Calculated properties

At the rVV10 level, W_{Mo}[0] (next to 3 Se and 3 Te) in WMo₃Se₄Te₄ (No. 44) (24-atom cell) shows a mean outward shift of the defect site's first shell of neighbours of 0.001 Å and a largest shift of a host atom of 0.014 Å.

When TiO2 (P42/mnm) is measured, the volume is 10.41 Å³/atom (diffraction). At the LDA+U level, TiO₂ (No. 152) shows a volume of 16 Å³/atom.

According to PBE, ordered Si₂.₅Ge₀.₅N₄ (No. 82) has a mean electronic relative permittivity of 4.861, a long-wavelength refractive index (mean over directions) of 2.205 and a birefringence (extraordinary less ordinary index) of 0.001.

According to PBE, Au₃NbSeS₃ (No. 160) has a mean electron effective mass of 0.23 m_e.

According to PBE, LiLaVO4 (P4/nmm) has a largest spin moment on one atom of 0.548 μB.

At the HSE06 level, a (001) slab of LiAlO₂ (No. 92) (4.7 Å film) shows an ionization energy of 7.2 eV.

According to PBEsol, ordered In₀.₆Al₀.₄P (No. 119) has a lattice constant a of 4.035 Å, a lattice constant c of 28.54 Å, a density of 3.954 g/cm³, a mean distance to the nearest neighbour of 2.457 Å and a shortest distance between two atoms of 2.389 Å.

According to PET-OMat-S (machine-learned potential), a (110) slab of RuFe₂Ni (No. 123) (8.4 Å film) has a surface energy of 2.1 J/m2.